Computed values

Within HSE06, NdIn3(BO3)4 (R32) (remark: 4f levels left out) is found to have a calculated minimum direct energy gap of 5.60 eV.
Within r²SCAN, with independent particles, Pu6Tl2C (Fm-3m) is found to have an imaginary part of the film's refractive index at 365 nm of 2.15 and a Re(ñ) of the film at 365 nm of 2.36.
CaCo2Si2 (I4/mmm) was studied in r2SCAN, where its calculated density equals 4.83 g/cm^3, its energy above the convex hull of competing phases equals -49 meV/atom, its crystal binding energy relative to isolated atoms equals 4.71 eV atom⁻¹ and its total density of states (TDOS) at EF equals 0.32 per eV per atom.
TbCrGeO5 (Pbam) was studied in r²SCAN+U, where its shear modulus equals 95 GPa and its Young modulus equals 244 GPa.
RhBr3 (P63/mcm) was studied in r²SCAN+U+rVV10, where its formation energy from the elements equals -0.51 eV atom⁻¹. Experiment gives RhBr3 (C2/m) a formation enthalpy of -50 kcal/mol (298 K).
Within HSE06, orthorhombic CaGeO3 perovskite is found to have a calculated minimum direct energy gap of 3.93 eV and a calculated electronic band gap Eg with SOC included of 3.85 eV.
Within r2SCAN, Hf2ZrO (Cc) is found to have a λep⟨(ħω)²⟩ with the r²SCAN functional of 104 meV², a r2SCAN logarithmically averaged phonon energy ħω_log of 16.5 meV and a depairing current density Jd of the defect-free crystal of 0.00 MA/cm².
DyCl3 (Cmcm) was studied in r²SCAN+rVV10, where its r2SCAN Boltzmann-transport lattice thermal conductivity κl along the best-conducting direction at 300 K equals 5.32 W m-1 K-1.
Within r²SCAN with independent particles and HSE06's gap, Al2SnO4 (Ama2) (gap: HSE06, wavelength: 589, thickness: 500) is found to have a spread of the absorption onset energy E_onset between polarisations of 0.17 eV, an α at λ = 589 nm of 0.00 per μm, a maximum theoretical power conversion efficiency (PCE) of a solar absorber layer 500 nm thick of 0.0 %, an ε∞ (IPA) of 3.41 and an Abbe's number of 25.7.
ZnAlAsSe (R3m) was studied in r²SCAN, static, by perturbation theory, where its max. static d_eff (all polarizations parallel) equals 30.61 pm/V and its static Kurtz–Perry effective NLO coefficient dKP equals 22.12 pm/V.
Within r2SCAN, Ti6CN2 (P42/mnm) is found to have a net magnetic moment μ of 0.00 μ_B/atom.
ScIrSb (Pnma) was studied in r2SCAN, where its shear modulus equals 38 GPa and its Young modulus equals 104 GPa.
SrMnO2I (Cmcm) was studied in r²SCAN+U, where its Λ50 (r2SCAN+U phonon BTE, 300 K) equals 11.9 nm and its four-phonon contribution to the total scattering rate of heat-carrying phonons at 300 K (BTE, r2SCAN+U) equals 10.1 %.
Within HSE06, Ag2GeS3 (Cmc21) is found to have a calculated minimum direct energy gap of 1.80 eV. Experimentally, it has a smallest direct gap of 2.13 eV (powder, UV-vis diffuse reflectance).
Within Boltzmann equation in r²SCAN, with In's mass set to 29, Mn2In2O7 (Fd-3m) (temperature: 300, mass of: In, mass: 29.0) is found to have a mean phonon Γ/ω at 300 K (r2SCAN BTE, atomic mass of one species altered) of 4.88 %, a coherence fraction κC/(κP + κC) at 300 K from r2SCAN BTE calculations with one element's mass modified of 21.57 %, a r2SCAN BTE 4ph share of heat-carrying phonon scattering at T = 300 K with mass substitution on one element of 11.6 % and a phonon MFP at 50% κL accumulation at 300 K from the r2SCAN BTE with the atomic mass of one element modified of 40.7 nm.
CuZn2GaTe4 (I-42m) was studied in HSE06, where its electron complexity factor (HSE06) equals 1.1, its HSE06 conduction-band effective mass in the light-mass direction equals 0.17 m_e, its HSE06 conduction-band effective mass in the heavy-mass direction equals 0.19 m_e, its smallest HSE06 direct gap between the first and second conduction bands near the band edge equals 0.60 eV, its assured HSE06 conduction-band complexity factor equals 0.9 and its assured conduction-band density of states effective mass at the HSE06 level equals 0.12 m_e.
fergusonite LuNbO4 was studied in HSE06, where its high-frequency dielectric constant equals 4.30, its min. optical phonon freq. (Γ point) equals 111 cm^-1 and its top of the phonon spectrum at Γ with the LO–TO correction applied equals 862 cm^-1.
Within r2SCAN, Zr5In4Al (P4/mmm) is found to have a color coordinate difference a* − b* of 2.3.
Within r²SCAN+rVV10, from the Fermi surface, Ta3Te4 (P63/m) is found to have a ⟨ωp⟩ of 1.93 eV.
The (331) facet of Sr2Ta2O7 (Fd-3m) was studied in r2SCAN (remark: may be polar), where its E_surf equals 1.46 J m-2.
SrGe2 (P-3m1) was studied in anisotropic Eliashberg theory in r²SCAN, where its Tc (anisotropic Eliashberg, r2SCAN) equals 0.0 K.
The (100) surface of MgAuSb (F-43m) was studied in r2SCAN, where its E_surf equals 0.68 J m-2.
Within r2SCAN, Ba3Lu4O9 (R3) is found to have a calculated band gap of 3.96 eV. In the lab, it shows a band gap of 5.64 eV (powder, diffuse reflectance).
Within r2SCAN, YAuSi (P63/mmc) is found to have a net magnetic moment μ of 0.00 μ_B/atom.
Within r2SCAN, the (10-3) surface of YTa3N6 (P21/m) is found to have an E_surf of 1.12 J m-2.
6H-perovskite Ba3MgRu2O9 was studied in r2SCAN, where its calculated minimum direct energy gap equals 1.37 eV.
Within HSE06, orthorhombic MgGeN2 (Pna21) is found to have a calculated band gap of 4.14 eV. When MgGeN2 (Pna21) is measured, the band gap is 4.28 eV (film, optical transmittance).
Within Meep, on r²SCAN+U with the gap of HSE06, SrCaCu(PO4)2 (P-1) is found to have a wire grid polarizer contrast ratio at 365 nm of 0.0 dB and a transmittance of the wire-grid polariser at a wavelength of 365 nm of 96 %.
moganite (SiO2) (C2/c) was studied in an optimally tuned hybrid, where its calculated band gap equals 10.19 eV. When SiO2 (phase not stated) is measured, the band gap is 9.0 eV (indirect).
Cu2MgSnTe4 (I-42m) was studied in Boltzmann equation in r²SCAN+rVV10, where its fractional contribution of intermode tunnelling to κph at T = 300 K from the phonon Boltzmann equation in r2SCAN equals 1.00 %, its ratio of maximum to minimum directional lattice thermal conductivity at 300 K from the Boltzmann transport equation with the r2SCAN functional equals 1.27, its lattice thermal conductivity along the least conductive direction at 300 K (BTE, r2SCAN) equals 5.08 W m-1 K-1, its mean ratio of phonon line width to phonon frequency at 300 K (DFT-BTE, r2SCAN) equals 1.50 % and its r2SCAN BTE lattice thermal conductivity at 300 K, averaged over x, y and z equals 6.00 W m-1 K-1.
PdAu (I41/amd) was studied in r2SCAN, where its V/N equals 16.2 A^3/atom.
Within r2SCAN, BaSr4 (R-3m) is found to have a V/N of 59.1 A^3/atom.